Computed values

compound; space group; system; experimental value; method; remark; result
NbO2F; Cc; -; -; r2SCAN meta-GGA; -; "rms displacement u_rms of F along [100] at T = 298 K 0.125 angstrom; b-axis RMS displacement of F at 298 K 0.107 angstrom; rms thermal displacement of F atoms parallel to c at 298 K 0.122 angstrom"
Na2CeCrSe4; P2/m; -; -; r2SCAN meta-GGA; -; "product of resistivity and electron mean free path along the least favourable axis 171 ×10⁻¹⁶ Ω m²; transport spin polarisation 100 %"
Sr2InGa; P21/m, No. 11; -; -; r2SCAN meta-GGA; -; "Ga NQCC (absolute value) 29.2 MHz; highest ν_NQR(Ga) 14.7 MHz"
La2CuAu; P21/m, No. 11; gold-197 Mössbauer spectra; -; r2SCAN meta-GGA; -; "electric quadrupole splitting at the gold nucleus 2.33 mm/s; EFG V_zz (Au) 21.9 ×10²¹ V/m²; quadrupole asymmetry parameter for gold 0.01"
MnSbO4; I41md, No. 109; -; -; r²SCAN+U; -; "band-gap shift per unit pressure -1.3 meV/GPa; calculated change in band gap per unit volumetric strain 0.26 eV"
Sc2HfCo3; P4/mmm, No. 123; -; -; r²SCAN with spin–orbit coupling; -; "Hf orbital moment for magnetization along the c axis -0.032 Bohr magnetons; Sc orbital moment for magnetization along [110] -0.012 Bohr magnetons; Hf orbital moment for magnetization along [110] -0.022 Bohr magnetons"
As–Sb–Se glass (13 at.% As, 10 at.% Sb and 77 at.% Se); -; -; -; HSE06 hybrid DFT; "a learned potential made the glass; the network and its density may be an artifact of the potential"; calculated electronic gap not counting tail states 2.094 eV
Na5IrO6; C2/m, No. 12; iridium-193 Mössbauer spectra; -; r2SCAN meta-GGA; -; "electric quadrupole splitting at the iridium nucleus 0.98 mm/s; EFG V_zz (Ir) 6.31 ×10²¹ V/m²; quadrupole asymmetry parameter for iridium 0.20"
Ti2RhAl3; P63/mmc, No. 194; -; -; r²SCAN with spin–orbit coupling; -; "MAE/V 0.18 MJ/m³; magnetic anisotropy energy (MAE) 0.053 meV per magnetic atom"
La2CoNi3P4; P-4m2, No. 115; -; -; r²SCAN with spin–orbit coupling; -; "La orbital moment for magnetization along the c axis -0.006 Bohr magnetons; orbital magnetic moment of lanthanum with spins along the a axis -0.005 Bohr magnetons"
Ba2HfTiO6; P4mm, No. 99; La substitutional on Ba (La_Ba), at the allowed chemical potentials that minimize its formation energy; -; r²SCAN with HSE06 band edges; further charges may be stable; energy of defect formation with the Fermi level at the gap centre -0.84 eV
Ru3Al2B2; Cmmm, No. 65; neutral Al-site vacancy (V_Al), Al-rich regime; -; r2SCAN meta-GGA; ends as B on Al's site, 3.9 Å from a vacancy of B; defect formation enthalpy ΔH_f 0.79 eV
mackinawite (FeS); -; -; FeS (hexagonal troilite, P-62c): band gap = 0.04 eV; HSE06 hybrid DFT; -; calculated direct gap E_g^dir 2.24 eV
NaLi2Cu2O4; C2/m, No. 12; -; -; r²SCAN shifted to the HSE06 gap; -; direct optical absorption coefficient α at λ = 589 nm 17 per μm
AuIn2Ga2; P4/mbm, No. 127; gold-197 Mössbauer spectra; -; r2SCAN meta-GGA; -; "electric quadrupole splitting at the gold nucleus 2.32 mm/s; EFG V_zz (Au) 21.9 ×10²¹ V/m²; quadrupole asymmetry parameter for gold 0.00"
skippenite (Bi2TeSe2); R-3m; -; -; r²SCAN with spin–orbit coupling; The undoped crystal's own electrons and holes change the coefficient by 10 μV/K or more up to 10¹⁹ per cm³ at 300 K, up to 10²⁰ at 600 K and up to 10²⁰ at 900 K, and the second set's often at heavier doping and lower temperature too. Those values, of which some even have their sign reversed, hang on the gap, and on giving electrons and holes the same relaxation time. r2SCAN usually makes a gap too narrow. HSE06 gives these bands a gap of 0.19 eV; intrinsic Seebeck coefficient along the a axis at 900 K -42 μV/K
TiMnAs; Pnma, No. 62; -; -; r²SCAN with spin–orbit coupling; -; "MAE/V 0.080 MJ/m³; magnetic anisotropy energy (MAE) 0.022 meV per magnetic atom; magnetocrystalline anisotropy field μ₀H_A 0.37 T; hardness parameter κ 0.58; upper bound on (BH)_max 60 kJ/m³"
AuAlTe2; Pccm; -; -; r²SCAN+rVV10; -; "EFG V_zz (Au) -43.6 ×10²¹ V/m²; quadrupole asymmetry parameter for gold 0.24; Au NQCC (absolute value) 577 MHz; highest ν_NQR(Au) 291 MHz"
Bi4GeSe7; P-3m1, No. 164; -; -; r²SCAN with spin–orbit coupling; The undoped crystal's own electrons and holes change the coefficient by 10 μV/K or more up to 10¹⁸ per cm³ at 300 K, up to 10¹⁹ at 600 K and up to 10²⁰ at 900 K, and the second set's often at heavier doping and lower temperature too. Those values, of which some even have their sign reversed, hang on the gap, and on giving electrons and holes the same relaxation time. r2SCAN usually makes a gap too narrow. HSE06 gives these bands a gap of 0.23 eV; "intrinsic Seebeck coefficient along the a axis at 600 K -68 μV/K; intrinsic Seebeck coefficient along the a axis at 900 K -67 μV/K; Seebeck coefficient S_c of the undoped material at 300 K -6 μV/K"
CrZrF6; I4/mmm; -; -; r²SCAN with spin–orbit coupling; -; Cr orbital moment for magnetization along [110] -0.011 Bohr magnetons
YScRu4; F-43m, No. 216; -; -; r2SCAN meta-GGA; -; "Curie point 30 K; mean-field transition temperature T_MF 39 K; Curie–Weiss temperature 39 K; magnon bandwidth W 196 meV; spin wave stiffness D 901 meV Å²; exchange constant A 2.2 pJ/m"
SiAs4Se8; F-43m; Se vacancy, site 16e at 0.62 0.62 0.62; -; DD-RSH-CAM; further charges may be stable; "ε(+2/0) − E_v 0.40 eV; E_c − ε(+2/0) 0.60 eV"
SrLaIrO6; P-31c; -; -; HSE06 hybrid DFT; -; calculated direct gap E_g^dir 0.88 eV
La4NiPt2; C2/m, No. 12; -; -; r2SCAN meta-GGA; -; "EFG V_zz (Pt) -35.2 ×10²¹ V/m²; quadrupole asymmetry parameter for platinum 0.24"
W3Ni2Ir2; Cmmm, No. 65; -; -; r2SCAN meta-GGA; -; "Ir NQCC (absolute value) 71.8 MHz; highest ν_NQR(Ir) 41.1 MHz"
MnRh4Al3; Pmmm, No. 47; -; -; r2SCAN meta-GGA; -; "first (lowest) plasmon energy 18.45 eV; spectral width of the indefinite-permittivity range 0.00 eV"
tetragonal SnO(001)/tetragonal BiOF(001) heterointerface; -; -; -; r²SCAN+rVV10 with HSE06 band edges; this method missed its lab check; conduction band offset (SnO relative to BiOF) -0.99 eV
Zr2FeRu; P4/mmm, No. 123; -; -; r²SCAN with spin–orbit coupling; -; "MAE/V -0.16 MJ/m³; magnetic anisotropy energy (MAE) -0.066 meV per magnetic atom"
HgAu2Te2; C2/m, No. 12; gold-197 Mössbauer spectra; -; r²SCAN+rVV10; -; "electric quadrupole splitting at the gold nucleus -4.89 mm/s; EFG V_zz (Au) -45.9 ×10²¹ V/m²; quadrupole asymmetry parameter for gold 0.18"
Ba2MgMoO6; Fm-3m, No. 225; Mo-site vacancy (V_Mo); -; r²SCAN with HSE06 band edges; -; number of unpaired electrons (q = +2) 2
Ti12NiIn3; P4/mmm; -; -; r2SCAN meta-GGA; -; mean atomic volume 17.8 Å³/atom
Ba5Se4S; Immm, No. 71; Se self-interstitial (Se_i), at the allowed chemical potentials that minimize its formation energy; -; r²SCAN+rVV10 with HSE06 band edges; -; "charge-state +1 formation energy (E_F at the VB maximum) 0.81 eV; charge-state 0 formation energy (E_F at the VB maximum) 0.95 eV; charge-state -2 formation energy (E_F at the VB maximum) 5.87 eV"